First-principles data

Formula, Symmetry, Theory, Volume [Å³ per atom], experimental value
strontium tetraborate (SrB4O7), #31, r2SCAN+rVV10, 8.3, volume 8.37 Å³/atom (diffraction)